Computed values

HSE06+D3 run on HfSe3 in P2_1/m, No. 11, +0.75% axial strain in the [010] direction finished: longest distance from Se to its first shell of neighbours = 2.855 Å, mean transverse strain = -0.160 %
GFN1-xTB (tight binding) run on anatase TiO2 finished: calculated smallest direct gap = 1.776 eV; vs observed: smallest direct gap = 3.5 eV (anatase)
MACE-MPA-0 (machine-learned potential) run on LaN2 in Fm-3m finished: volume = 16.6 Å³/atom
LDA run on Bi3CuAuCo in P-3m1, No. 164, 1.5 GPa finished: density of states within about 0.4 eV of the Fermi level = 0.700 states/eV per atom
PET-OMat-S (machine-learned potential) run on AuEuP in I-4m2, No. 119 finished: volume = 22.5 Å³/atom; vs observed: AuEuP (P63/mmc): volume = 22.17 Å³/atom (diffraction)
HSE06+D3(BJ) run on C6H9N3S2 in P2_1, No. 4, +3% (001) biaxial strain, out-of-plane dimension fixed (remark: doubtful: the cell isn't fully relaxed) finished: calculated smallest direct gap = 2.925 eV, hole mass (harmonic mean over directions) = 3.485 m_e, energy relative to the unstrained cell = 0.983 meV/atom, mean in-plane stress, positive in tension = 0.346 GPa
HSEsol run on BiPd2 in Cmc2_1, No. 36 finished: volume = 18.2 Å³/atom
r2SCAN+rVV10 run on GaInAsSb in P4/mmm, No. 123, 0.5 GPa finished: volume = 23.2 Å³/atom
HSE06 run on C40 CrSi2 finished: calculated band gap = 1.40 eV; vs observed: band gap = 0.3 eV (approximate)
r²SCAN run on CaLaFe4Ge4 in P4/mmm (remark: doubtful: it includes the strain energy of another functional's geometry) finished: energy of formation = -0.26 eV/atom
PBEsol run on Ga2AlMn3Sc6C3 in C2/m, No. 12 finished: calculated band gap = 0.00 eV
SevenNet-0 (machine-learned potential) run on SnTi3O in Pm-3m, No. 221 finished: energy of formation = -1.34 eV/atom